Computed values

The (001) surface of Ru4Ni3 (C2/m) (15.2 Å film) was studied in LDA, where its work function φ equals 4.63 eV.
Within DD-PBE0, a P substitutional on O (P(O)) (site 3 of 3) in brownmillerite-type Ca2Al2O5 (1 of 20 replaced) is found to have a theoretical electronic gap between occupied and empty levels of 2.959 eV, a cell spin magnetic moment of 1 μB and a highest spin moment of any atom of 0.392 μB.
Within PBEsol, a (001)-oriented surface of Al3 Cr2 (P4132) (t_film = 6.5 Å) (remark: doubtful) is found to have a work function φ of 4.36 eV.
Within HSE06+D3, a sheet of ZrSnS3Se (Pmn21) (1 layer) is found to have a mean NN distance of 2.570 Å, a geometric thickness (center to center of the outermost atoms) of 3.067 Å, a unit cell dimension a of 3.684 Å and a lattice parameter b of 6.476 Å.
A 2D form of ordered MoSe1.6Te0.4 (Cm) (thickness 1 layer) was studied in LDA, where its ionisation energy equals 5.33 eV.
Mg3 S5 Se1 Zn3 (Cm) was studied in HSE06, where its minimum nearest-neighbour distance equals 2.348 Å.
The (010) surface of BaScAuSe3 (P21/m) (10.2 Å film) was studied in LDA, where its electron affinity equals 4.25 eV.
Within HSE06, a (001)-oriented surface of Al2 Hf1 Pd8 (Immm) (t_film = 12.2 Å) (remark: doubtful: it includes the strain energy of another functional's geometry) is found to have an E_surf of 1.49 J/m2.
Pt2 Ta5 Ti1 (P-4m2) was studied in HSE06, where its theoretical bandgap equals 0.00 eV.
A neutral Y vacancy in YAgS2 (P-421m) (32-atom cell) was studied in DD-PBE0 (remark: doubtful), where its cell spin magnetic moment equals 1 μB.
Within PET-MAD-S 1.6 (machine-learned potential), a (11-20)-oriented surface of Cs2 F6 Pt1 (P-3m1) (t_film = 9.3 Å) is found to have an E_surf of 0.39 J/m2.
The neutral B self-interstitial (B(i)) in B2 Ba2 Pt7 Sr1 (C2/m) (36-atom host supercell) was studied in r²SCAN, where its max. displacement of host atoms equals 0.535 Å.
A (110)-oriented surface of Bi2 Hg1 Sn1 (Fm-3m) (t_film = 13.5 Å) was studied in MGGAC (remark: doubtful), where its DOS near E_F (about ±0.2 eV) equals 0.428 states/eV per atom.
Within r2SCAN+D3(BJ), a (101)-oriented surface of Cs1 Cu1 F3 (P4/mbm) (t_film = 11.7 Å) is found to have an electron affinity of 5.11 eV.
Cd1 Na2 S4 Si1 (I-42m) was studied in AM05, where its enthalpy of formation equals -0.92 eV per atom.
A neutral Al-on-La antisite in La2Au3GaAl4 (P-4m2) (30-atom cell, from the pure elements) was studied in r²SCAN, where its formation energy E_f equals 3.85 eV.
Within PET-MAD-S 1.6 (machine-learned potential), In substituting for Mg in Mg3Rh3Ge (R-3m) (1 in 12) is found to have a ΔE_sub of 0.12 eV.
A (0001)-oriented surface of Fe3 Ir1 (R-3m) (t_film = 4.3 Å) was studied in r²SCAN, where its magnetic moment per atom equals 2.54 μB/atom.
Nb4InC2P (P-6m2) was studied in SOGGA, where its DOS near E_F (about ±0.4 eV) equals 0.391 states/eV per atom.
A (110)-oriented surface of ordered TiIn0.8Al0.2 (P4/mmm) (t_film = 8.3 Å) was studied in HSE06, where its work function φ equals 4.17 eV.
A (11-20)-oriented surface of Nb2 Ta6 Ti1 (P-3m1) (t_film = 6.9 Å) was studied in HSE06, where its DOS near E_F (about ±0.2 eV) equals 0.947 states/eV per atom.
Within PBEsol, a neutral Al-on-Pt antisite defect (Al(Pt)) in Al2 La1 Pd1 Pt1 (P4/nmm) (30-atom host supercell) is found to have a DOS near E_F (about ±0.4 eV) of 0.651 states/eV per atom.
Sc4Sb4Se3S (I4mm) was studied in PET-OMAD-S (machine-learned potential), where its highest Gamma-point phonon wavenumber of the calculated cell equals 252.2 cm⁻¹ and its ΔE_mix vs. P4/nmm ScSbS and P4/nmm ScSbSe equals 5.532 meV atom⁻¹.
Within PBEsol, a (11-20)-oriented surface of Ga2 Se1 Y2 (R-3m) (t_film = 4.1 Å) is found to have a work function φ of 3.73 eV.
A Sr substitutional on Zr (Sr(Zr)) in orthorhombic CaZrO3 (Pnma) (1 of 8 replaced) was studied in HSE06, where its theoretical maximum gap around the Fermi energy equals 3.226 eV, its theoretical electronic gap between occupied and empty levels equals 2.215 eV, its cell spin magnetic moment equals 2 μB and its highest spin moment of any atom equals 0.625 μB.
The (001) surface of TlIO4 (I41/a) (12.6 Å film) was studied in r²SCAN, where its E_surf equals 0.18 J/m2.
A Lu substitutional on Y (Lu(Y)) (next to 2 Ir and 4 Te) in Ir1 Te3 Y4 (Cmmm) (1 of 16 replaced) was studied in r2SCAN+SOC (remark: doubtful: it includes the strain energy of another functional's geometry), where its ΔE_sub equals 0.30 eV.
Within r²SCAN, a neutral Se monovacancy (V(Se)) (site 1 of 2) in Cu2 Se4 Sn1 Tl2 (Fmm2) (36-atom supercell, referenced to the pure elements) is found to have a formation energy E_f of 1.04 eV.
Within r²SCAN, HfZr5GaSb2 (Amm2) is found to have a S-wave velocity of the polycrystalline material of 2.830 km/s and a Debye temperature Θ_D from the average sound velocity of 335.4 K.
Within rVV10, B1 O3 Sb1 (P-1) is found to have an electron effective mass of 1.33 m0.
A Sn substitutional on As (Sn(As)) (site 4 of 4) in As2 Ga1 In2 P1 (Pm) (1 of 8 replaced) was studied in r²SCAN, where its unit cell dimension a equals 7.222 Å, its lattice parameter b equals 4.168 Å, its c-axis length equals 10.42 Å, its doped-site bond distance d_avg, averaged over the 4 nearest neighbours equals 2.736 Å and its atomic volume change ΔΩ/Ω_0 equals 1.927 %.
tetragonal CaTiO3 (I4/mcm) was studied in HSE06, where its volume equals 11.1 A^3/atom. In the lab, CaTiO3 (I4/mcm) shows a volume of 11.76 Å³/atom (298 K, diffraction).